According to DFT-HSE06, rhombohedral RbGeI3 [R3m] has a calculated bandgap energy of 1.0 eV.

According to DFT-HSE06, zinc indium selenide (Zn3In2Se6) [R3] has a calculated bandgap energy of 1.9 eV.

At the DFT-HSE06 level, HgAgSI [P2_12_12_1] shows a calculated bandgap energy of 2.5 eV.

At the DFT-HSE06 level, CaPb2Cl6 [P-62m] shows a calculated bandgap energy of 3.9 eV.

At the G0W0 with spin-orbit coupling level, calcium mercury oxide (CaHgO2) [R-3m] shows a calculated bandgap energy of 4.3 eV.

According to DD-r²SCANH with spin-orbit coupling, lithium zinc phosphide [F-43m] has a calculated bandgap energy of 2.1 eV. Measurements on LiZnP (F-43m) find a band gap of 2.04 eV (half-Heusler).

At the HSE06+D3 level, HgIn2Se4 [P-4m2] shows a calculated bandgap energy of 0.7 eV. Experiment gives HgIn2Se4 (I-4) a band gap of 1.58 eV (experimental column of Table 2).

According to DFT-r2SCAN, λ-ditantalum pentoxide [Pbam] has a calculated bandgap energy of 2.7 eV. As measured, Ta2O5 (phase not stated) has a band gap of 3.9 eV.

At the DFT-HSE06 level, Mg3Si2O9H4 [P31m] shows a calculated bandgap energy of 6.3 eV.

According to vdW-DF-cx, GeSiBr [P-3m1] has a calculated bandgap energy of 0.9 eV.

According to DFT-HSE06, Pb3GeS4 [P2_13] has a calculated bandgap energy of 1.8 eV.

At the DFT-HSE06 level, strontium calcium cadmium arsenide (SrCaCdAs2) [Cmc2_1] shows a calculated bandgap energy of 1.4 eV.

At the DFT-HSE06 level, cesium gallium chromium oxide (CsGaCr2O8) [P-3m1] shows a calculated bandgap energy of 3.9 eV.

At the r²SCAN+rVV10 level, rubidium palladium telluride (Rb2PdTe2) [Immm] shows a calculated bandgap energy of 0.8 eV.

At the DFT-HSE06 level, SrPF6Cl [Pnma] shows a calculated bandgap energy of 7.3 eV.

At the DD-r²SCANH with spin-orbit coupling level, NiAs-type baria [P6_3/mmc] shows a calculated bandgap energy of 4.7 eV. Experimentally, BaO (Fm-3m) has a band gap of 4.2 eV (single crystal).

At the HSE06 with spin-orbit coupling level, MoTeSe [P6_3mc] shows a calculated bandgap energy of 1.1 eV.

At the r²SCAN+rVV10 level, Ac3GaN [Pm-3m] shows a calculated bandgap energy of 0.0 eV.

According to DFT-HSE06, sodium potassium fluorosilicate [P312] has a calculated bandgap energy of 9.3 eV.

According to DFT-r2SCAN, NaLiBe2F6 [P43212] has a calculated bandgap energy of 8.2 eV.

At the DFT-HSE06 level, LaAsO4 [I41/a] shows a calculated bandgap energy of 6.3 eV.

According to DFT-HSE06, magnesium tungsten oxide (Mg3WO6) [R3] has a calculated bandgap energy of 4.8 eV.

According to DFT-HSE06, silver niobium chloride (AgNbCl6) [P312] has a calculated bandgap energy of 2.1 eV.

According to HSE06+D3, strontium nitride iodide [R-3m] has a calculated bandgap energy of 2.8 eV.

According to DFT-r2SCAN, LiRh2In [Fm-3m] has a calculated bandgap energy of 0.0 eV.

At the DFT-HSE06 level, calcium silver chloride (CaAgCl3) [R3c] shows a calculated bandgap energy of 4.3 eV.

At the DFT-HSE06 level, cesium rhodium thallium hydride (Cs2RhTlH6) [Fm-3m] shows a calculated bandgap energy of 2.6 eV.

At the DFT-r2SCAN level, the Li-Ba-Bi compound Li2BaBi2 [P4/nmm] shows a calculated bandgap energy of 0.0 eV.

According to DFT-HSE06, TeSeO4 [P-4] has a calculated bandgap energy of 4.2 eV.

At the DFT-HSE06 level, barium silver oxide (BaAg2O4) [I4_1/a] shows a calculated bandgap energy of 2.5 eV.

At the DFT-r2SCAN level, the Na-Rh-In compound NaRhIn2 [Cmcm] shows a calculated bandgap energy of 0.0 eV.

At the r²SCAN+rVV10 level, magnesium manganese arsenide (Mg2MnAs2) [P-3m1] shows a calculated bandgap energy of 0.7 eV.